{"compound": "TaSiC2", "space_group": "R3m", "method": "RPBE", "heat of formation [eV per atom]": 0.04}
{"compound": "trigonal GeSb2O6", "space_group": "#162", "method": "LDA", "electron effective mass m* [m_e]": 0.48}
{"compound": "rhombohedral MoSeTe", "space_group": "#160", "system": "+4.5% [1-100]/[11-20] shear strain", "method": "GW (G0W0 from PBE)", "calculated VBM–CBM gap [eV]": 0.82}
{"compound": "rhombohedral AgSbS2 (silver antimony sulfide)", "space_group": "#160", "method": "HSE06", "calculated minimum vertical band gap [eV]": 1.887, "lab value": "AgSbS2 (miargyrite, monoclinic, Cc): band gap = 1.72 eV (powder, diffuse reflectance spectroscopy)"}
{"compound": "orthorhombic ZnMg2O3", "space_group": "#71", "system": "(001) biaxial strain, ε = +4.5%", "method": "PBE", "electron effective mass m* [m_e]": 0.27}
{"compound": "trigonal ZnCdS2", "space_group": "#156", "system": "(0001) biaxial strain, ε = -0.5%", "method": "PBEsol", "lowest zone-center optical phonon frequency (negative if imaginary) [cm⁻¹]": 35.56}
{"compound": "trigonal In4TeSeS2", "space_group": "#156", "method": "r²SCAN+D3(BJ)", "calculated minimum vertical band gap [eV]": 0.534}
{"compound": "trigonal Ga2InAs3", "space_group": "#156", "method": "PET-OMat-S+D3(BJ) (machine-learned potential)", "bulk elastic modulus [GPa]": 60}
{"compound": "rhombohedral Zn3Cd2O5", "space_group": "#160", "method": "PBEsol", "calculated VBM–CBM gap [eV]": 0.00, "lab value": "Cd0.4Zn0.6O (alloy, wurtzite, P63mc): optical gap = 2.95 eV (direct, electrodeposited polycrystalline film, optical transmission)"}
{"compound": "W2Mo2S3Se5", "space_group": "P3m1", "method": "HSE06@PBE", "calculated minimum vertical band gap [eV]": 1.640}
{"compound": "Ca3NCl3", "space_group": "Pm-3m", "system": "at 0.5 GPa", "method": "PBE+D3(BJ)", "calculated VBM–CBM gap [eV]": 1.43}
{"compound": "monoclinic Tl7Cr5O12", "space_group": "#12", "method": "r2SCAN", "highest spin magnetic moment among all atomic sites [μ_B]": 2.950}